Computed values

DFT (r2SCAN) run on 1T-chromium ditelluride (remark: the magnetic order is undecided) finished: magnetic moment per atom = 0.9 μ_B/atom; vs expt.: saturation moment per atom = 0.5667 μB